alpha-NiMoO4, (100) in-plane biaxial strain of +2.4%, no out-of-plane cell relaxation by DFT-HSE06 → largest spin moment on one atom 1.761 μB, energy relative to the unstrained cell 13.10 meV/atom, mean in-plane stress, positive in tension 6.675 GPa [measured: unstrained NiMoO4 (C2/m): ordered moment = 1.62 μB (for Ni, 1.5 K, neutron powder diffraction)]
tetragonal perovskite SrZrO3, at p = 6 GPa by DFT-PBEsol → calculated band gap 3.80 eV
rock-salt GaTe in Fm-3m, uniaxial strain ∥ [001]: +1.5% by DFT (LDA) → volume 23.9 Å³ per atom [measured: unstrained GaTe (C2/m): volume = 29.94 Å³/atom (diffraction)]
Hf2Ir2Co2GaAl in P-4m2, -1.6% biaxial strain parallel to (001) by PBEsol+DMFT → calculated band gap 0.00 eV
MgHg3S4 in R3m by DFT-r2SCAN → density 6.206 g/cm³, mean distance to the nearest neighbour 2.524 Å, lattice constant a 4.153 Å, lattice constant c 40.53 Å, mean distance from the S site to its 4 nearest neighbours 2.541 Å
TeAsI in P21/m, +2.4% biaxial strain in the (100) plane by GW (G₀W₀@r2SCAN) → calculated smallest direct gap 1.412 eV
CoNi5S8 in F-43m by optPBE-vdW → density of states within about 0.4 eV of the Fermi level 0.593 states/eV per atom
Hf6SnBi2 in P-62c by DFT-HSE06 (remark: doubtful: it includes the strain energy of another functional's geometry) → formation energy -0.21 eV per atom
Mg7Sn in P-6m2 by DFT-r2SCAN → formation energy -0.04 eV per atom
Co2FeSi in Fm-3m, +3% uniaxial strain along [111] by DFT-PBEsol → density of states within about 0.2 eV of the Fermi level 1.228 states/eV per atom, mean Fermi velocity 2.081 10⁵ m/s, spin polarisation near the Fermi level -69.96 %, largest spin moment on one atom 2.695 μB, magnetocrystalline anisotropy (positive for an easy axis) 0.037 meV/atom, magnetocrystalline anisotropy per volume (positive for an easy axis) 0.542 MJ/m³ [measured: unstrained Co2FeSi (L2_1 full Heusler, Fm-3m): ordered moment = 2.6 μB (for Fe, 300 K, XMCD at L2)]
TaNbW2Co8 in P3m1, uniaxial ε_[1-100] = -4.5%, ε_⊥ = 0 by WC → density of states within about 0.4 eV of the Fermi level 1.406 states/eV per atom
P3Se3O2 in I4/mmm by rev-vdW-DF2 → formation energy -0.18 eV per atom
FePt2Ni in P4/mmm, +4.5% shear strain between [110] and [001] by MACE-MPA-0 (machine-learned potential) → energy relative to the unstrained cell 9.924 meV/atom, shear stress 5.137 GPa
Fe3Co4Sn2 in P-3m1, lattice fixed to that of Fe3Co4Ge2 by PBEsol+DMFT → calculated band gap 0.00 eV
Li2BeSiTe4 in P1, +4.5% biaxial strain parallel to (001) by DFT-PBEsol → calculated band gap 0.62 eV
Hf3MoC4 in I4/mmm by r2SCAN+SOC → density of states within about 0.2 eV of the Fermi level 0.334 states/eV per atom